How well do first-principles methods describe C18H14N4O6Zn (P-1)?

### Volume
| source | value | notes |
|---|---|---|
| r²SCAN+rVV10 | 9.26 Å³/atom | calculated |
| experiment | 9.82 Å³/atom | 296 K, diffraction |